Calculated properties

PdCuTi<sub>6</sub> (space group Pm-3) was studied in EAM (force field), where its bulk modulus B equals 106 GPa. Within PBEsol, Cs3Ag2Br (space group P4/mmm) is found to have a bulk modulus B of 11 GPa. SnCdBr<sub>6</sub> (space group R-3) was studied in HSE06, where its bulk modulus B equals 20 GPa. MgLa2SiO6 (space group R-3) was studied in LDA+U, where its bulk modulus B equals 192 GPa. B<sub>4</sub>AlPSb<sub>4</sub> (space group R3m) was studied in PET-MAD-S 1.6 (machine-learned potential), where its bulk modulus B equals 91 GPa. Within PBEsol, SrCd2C3N6 (space group C2/m) is found to have a bulk modulus B of 84 GPa. CuRhTa<sub>2</sub> (space group P4/mmm) was studied in PBEsol, where its bulk modulus B equals 223 GPa. Ga<sub>3</sub>NiRu<sub>2</sub>Zr<sub>3</sub> (space group P-62m) was studied in PET-OMat-S (machine-learned potential), where its bulk modulus B equals 143 GPa. Within MACE-MPA-0+D3(BJ) (machine-learned potential), ScInN2 (space group P4/nmm) is found to have a bulk modulus B of 181 GPa. BiSnIn<sub>2</sub>Au (space group P3m1) was studied in MACE-MPA-0 (machine-learned potential), where its bulk modulus B equals 44 GPa. inverse perovskite PbBa<sub>3</sub>O was studied in PBEsol, where its bulk modulus B equals 40 GPa. Within PBEsol, AgBSe<sub>2</sub> (space group C2/m) is found to have a bulk modulus B of 49 GPa. Ta<sub>2</sub>TiC<sub>2</sub> (space group Immm) was studied in PBEsol, where its bulk modulus B equals 232 GPa. lanthanum oxide (La<sub>2</sub>O<sub>3</sub>) (space group R-3c) was studied in PET-OMAD-S (machine-learned potential), where its bulk modulus B equals 69 GPa. Experiment gives La2O3 (P-3m1) a bulk modulus of 113 GPa (powder, high-pressure equation of state). Within PBEsol, Al<sub>2</sub>CuLiS<sub>4</sub> (space group I-4) is found to have a bulk modulus B of 67 GPa. AgNb<sub>2</sub> (space group P4/nmm) was studied in PBEsol, where its bulk modulus B equals 170 GPa. Ga<sub>6</sub>CuCdCa<sub>2</sub> (space group C222) was studied in HSE06, where its bulk modulus B equals 61 GPa. Within PET-OMAD-S (machine-learned potential), Ca<sub>2</sub>CN<sub>2</sub>I<sub>2</sub> (space group C2/m) is found to have a bulk modulus B of 19 GPa. Sr2Se5S (space group P1) was studied in PBEsol, where its bulk modulus B equals 33 GPa. Within SevenNet-l3i5 (machine-learned potential), Sn<sub>2</sub>LaBaO<sub>6</sub> (space group Fm-3m) is found to have a bulk modulus B of 139 GPa. Pt<sub>2</sub>Ti<sub>2</sub>GeSi (space group R3m) was studied in PBEsol, where its bulk modulus B equals 173 GPa. Within PET-MAD-S 1.6 (machine-learned potential), ScCuTe<sub>2</sub> (space group I-42d) is found to have a bulk modulus B of 48 GPa. Cs2As2TeSSe4 (space group P1) was studied in r2SCAN, where its bulk modulus B equals 11 GPa. GaAlTi<sub>6</sub>C<sub>2</sub> (space group Fm-3m) was studied in PBEsol, where its bulk modulus B equals 165 GPa. Within MACE-MPA-0+D3(BJ) (machine-learned potential), Zn<sub>2</sub>Ag<sub>2</sub>TeO<sub>6</sub> (space group C2/m) is found to have a bulk modulus B of 61 GPa. Within PBEsol, Cs4Rb2OTe2 (space group C2/m) is found to have a bulk modulus B of 15 GPa. Within HSE06, Tl<sub>4</sub>LiBr<sub>3</sub>I<sub>2</sub> (space group C2/m) is found to have a bulk modulus B of 10 GPa. Within PBEsol, tetragonal strontium molybdate is found to have a bulk modulus B of 72 GPa. In the lab, it shows a bulk modulus of 69.86 GPa (298 K, adiabatic, Hill average from single-crystal elastic constants, ultrasonic pulse). Within PBEsol, Cs<sub>5</sub>HF<sub>4</sub> (space group C2/m) is found to have a bulk modulus B of 21 GPa. AlB2-type TiB2 (space group P6/mmm) was studied in PBEsol, where its bulk modulus B equals 265 GPa. Measurements on it find a bulk modulus of 240 GPa (hexagonal, from single-crystal elastic constants). In<sub>2</sub>ZnHf (space group P4/mmm) was studied in PET-OMAD-S (machine-learned potential), where its bulk modulus B equals 90 GPa. In<sub>2</sub>Tl<sub>2</sub>BrCl<sub>5</sub> (space group P1) was studied in PBEsol, where its bulk modulus B equals 18 GPa.